Calculated properties

trigonal HfZrMoN$_3$ [P3m1], +2.4% biaxial strain in the (0001) plane by LDA -> theoretical bandgap 0.00 eV
rhombohedral ordered In$_{0.5}$Al$_{0.5}$P [R3m], +1% biaxial strain in the (0001) plane by PBE -> lattice constant a 4.090 Å, unit cell dimension c 79.16 Å, calculated density 3.540 g/cm^3, mean nearest-neighbour (NN) spacing 2.450 Å, min. In–1NN distance 2.538 Å, largest In–ligand distance in the first coordination shell 2.586 Å
trigonal KTlCl$_2$ [P$\bar{3}$m1], on the lattice of KTlBr2 by PBE0@PBE -> theoretical E$_g$ (direct) 5.405 eV
hexagonal PbHgSeTe [P6$_3$mc] by PBE+D3(BJ) -> effective mass of electrons 0.61 mₑ
triclinic Mo$_6$PbSe$_4$S$_4$ [P$\bar{1}$] by PBE -> ΔE$_f$ -0.61 eV/atom
trigonal LaYO$_3$ [P3m1] by PW91 (remark: without LO-TO splitting) -> ω$_{max}$(Γ) 489 cm^-1
orthorhombic HfTa$_4$C$_5$ [Immm], +0.5% uniaxial strain along [001] by PBE -> cell volume per atom 11.5 A^3/atom
InSbNi2O6 [R3] by PBEsol -> lattice constant a 5.203 Å, unit cell dimension c 13.97 Å, calculated density 6.842 g/cm^3, mean nearest-neighbour (NN) spacing 2.017 Å, min. O–1NN distance 2.001 Å, largest O–ligand distance in the first coordination shell 2.267 Å [observed: a = 5.217, c = 14.017 Å (trigonal corundum-related Ni3TeO6 type, 295 K, hexagonal setting, X-ray powder diffraction)]
hexagonal ordered Ta$_{0.5}$Nb$_{0.5}$N [P$\bar{6}$m2], +2% biaxial strain in the (11-20) plane by PBE -> lattice constant a 3.012 Å, unit cell dimension c 5.710 Å, calculated density 11.36 g/cm^3, mean nearest-neighbour (NN) spacing 2.228 Å, min. N–1NN distance 2.225 Å, largest N–ligand distance in the first coordination shell 2.263 Å
monoclinic CuGaW$_2$O$_8$ [P2] by PBE -> lattice constant a 4.668 Å, lattice parameter b 5.728 Å, unit cell dimension c 4.992 Å, calculated density 7.825 g/cm^3, mean nearest-neighbour (NN) spacing 1.903 Å, cell angle beta (conventional cell) 90.88 degrees
orthorhombic ordered Sn$_{0.25}$Ge$_{0.75}$O$_2$ [Cmmm] by rigid-ion Morse (force field) -> cell volume per atom 10.0 A^3/atom
hexagonal Li$_2$NF [P$\bar{6}$m2] by PBEsol -> DOS within ~0.2 eV of E$_F$ 0.106 states/eV per atom